r²SCAN, of the electrons alone, at long wavelengths predicts that BaSmO(BO3) in P-6m2 has a refraction index of 1.867 and a linear birefringence of 0.031.
DFT-HSE06 predicts that AgScMo2O8 in P-3m1 has a calculated bandgap of 4.46 eV.
DFT-r2SCAN gives Na2TaNbS4 in P-6m2 a pressure coefficient of the highest zone-center phonon frequency of 4.36 cm⁻¹ per GPa, a mode Grüneisen parameter of the highest-frequency zone-center phonon of 0.90, a Raman pressure coefficient ∂ω/∂p (highest-frequency Raman line) of 4.85 cm⁻¹ per GPa, a smallest zone-centre mode Grüneisen parameter γ_i (ω > 50 cm⁻¹) of 0.80, a bulk modulus from hydrostatic compression of 85 GPa and a highest Γ-point phonon frequency without LO–TO splitting of 413 cm⁻¹.
DFT-r2SCAN gives monoclinic technetium(IV) oxide an atomic volume of 10.8 Å³/atom.
DFT-HSE06 predicts that dihydrogen sulfide (H2S) in Fmm2 has an atomic volume of 21.3 Å³/atom. As measured, H2S (P42) has a volume of 15.50 Å³/atom (diffraction).
DFT-r2SCAN gives LiCuPdO2 in Cmcm a magnetization M of 0.00 μB/atom.
r²SCAN, of the electrons alone, at long wavelengths gives caesium hexafluorogermanate (Cs2GeF6) in Fm-3m a refraction index of 1.420 and a linear birefringence of 0.000.
DFT-PBEsol predicts that C15 Laves phase BaPt2 has an atomic volume of 20.5 Å³/atom.
DFT-HSE06 gives Sr2AtBrF2 in P4mm a calculated bandgap of 4.57 eV.
DFT-PBEsol gives LuMgPdIn4 in P4/mmm a magnetization M of 0.00 μB/atom.
DFT-r2SCAN predicts that KTaW2O9 in Cm has a formation enthalpy of -2.57 eV/atom.
DFT-r2SCAN gives B2 LuZn in Pm-3m a formation enthalpy of -0.38 eV/atom.
DFT-HSE06 gives Ba2ZnBr6 in Fm-3m a calculated minimum direct energy gap of 4.29 eV.
DFT-PBEsol gives NaSn2As3 in Cmc21 a density of 4.84 g cm⁻³.
DFT-r2SCAN predicts that Ru3P2 in P-3m1 has a magnetization M of 0.00 μB/atom.
DFT-r2SCAN gives LiWO3 in R3c a formation enthalpy of -2.28 eV/atom.